Calculated properties

OFR2 gives Zn2CdBe3Se6 (P3m1) a volume per atom of 20.6 Å³/atom.

r2SCAN meta-GGA predicts that In (I4/mmm) has a volume per atom of 26.3 Å³/atom. As measured, it has a volume of 26.02 Å³/atom (diffraction).

HSE06 hybrid DFT predicts that GaMgLiO3 (Imm2) has a volume per atom of 8.8 Å³/atom.

DFT (PBEsol) gives AuCu3Zn4 (P4/mmm) a volume per atom of 13.1 Å³/atom.

PET-OMAD-S (machine-learned potential) gives InAg3 (P-6m2) a volume per atom of 18.1 Å³/atom. In the lab, InAg3 (Pm-3m) shows a volume of 17.79 Å³/atom (diffraction).

r2SCAN meta-GGA predicts that CuMo3 (Cmmm) has a volume per atom of 14.7 Å³/atom.

DFT-LDA gives LiY2AuO2Te2 (P-4m2) a volume per atom of 18.7 Å³/atom.

r2SCAN+SOC gives PtAg2SrGe (I4mm) a volume per atom of 21.3 Å³/atom.

r2SCAN meta-GGA predicts that Al2CO (P-4m2) ((001) biaxial strain, ε = +2%) has a volume per atom of 11.2 Å³/atom.

PET-OMAD-S (machine-learned potential) gives CdAg2SiSTe3 (Cm) a volume per atom of 28.1 Å³/atom.

DFT (PBEsol) predicts that RhAlMo2 (I4/mmm) has a volume per atom of 14.4 Å³/atom.

SG4 predicts that GaB4As3PSb (P1) has a volume per atom of 15.4 Å³/atom.

r2SCAN meta-GGA predicts that B2NP (P-4m2) (pressure: 2 GPa) has a volume per atom of 8.6 Å³/atom.

DFT-LDA gives Al5RhCa (P4/mmm) a volume per atom of 17.5 Å³/atom.

DFT (PBEsol) predicts that ordered HgS0.4Te0.6 (Imm2) (remark: doubtful: two programs disagree under PBEsol) has a volume per atom of 30.5 Å³/atom.

r2SCAN meta-GGA predicts that K3HCl2 (P-3m1) has a volume per atom of 28.6 Å³/atom.

HSE06 hybrid DFT predicts that V3WTi4C4 (R3m) has a volume per atom of 11.9 Å³/atom.

DFT (PBEsol) gives ordered Mg0.75Hg0.25Te (P-43m) (uniaxial [001] strain of -1.5%) a volume per atom of 33.5 Å³/atom.

HSE06 hybrid DFT gives RuBaAs (P4/nmm) ((001) biaxial strain, ε = -1%) a volume per atom of 28.5 Å³/atom.

HSE06+D3(BJ) predicts that HgLiBr3 (C2/m) has a volume per atom of 27.8 Å³/atom.

PET-OMat-S (machine-learned potential) predicts that B2 CoTi ((110) biaxial strain, ε = +2%) has a volume per atom of 13.6 Å³/atom.

r2SCAN meta-GGA gives ordered Sc0.5In0.5N (R3m) a volume per atom of 15.1 Å³/atom.

r2SCAN+D3(BJ) gives AlGaInAs3 (P3m1) (uniaxial [0001] strain of +3%) a volume per atom of 24.8 Å³/atom.

rigid-ion Morse (force field) gives ordered Mg2Ge0.5Si0.5O4 (P3m1) a volume per atom of 11.1 Å³/atom.

vdW-DF-cx gives BeCd2S2Te (P3m1) a volume per atom of 24.2 Å³/atom.

r2SCAN meta-GGA predicts that AlNaAsH (P6_3mc) (uniaxial [11-20] strain of -2%) has a volume per atom of 18.4 Å³/atom.

DFT (PBEsol) predicts that ordered In0.4Al0.6N (R3m) (pressure: 15 GPa) has a volume per atom of 11.5 Å³/atom.

PET-OMat-S (machine-learned potential) predicts that NiFe2Ti3 (P4/mmm) has a volume per atom of 13.1 Å³/atom.

r2SCAN+D4 gives Be4S3O (P-43m) a volume per atom of 12.1 Å³/atom.

HSE06 hybrid DFT predicts that B11 CuTi ((110) biaxial strain, ε = +1.5%) has a volume per atom of 14.5 Å³/atom. Experimentally, unstrained CuTi (P4/nmm) has a volume of 14.22 Å³/atom (diffraction).

MACE-MPA-0 (machine-learned potential) predicts that YK2O6I (Fm-3m) has a volume per atom of 14.6 Å³/atom.

r2SCAN meta-GGA predicts that Ga3NiLa4 (Pmm2) has a volume per atom of 26.4 Å³/atom.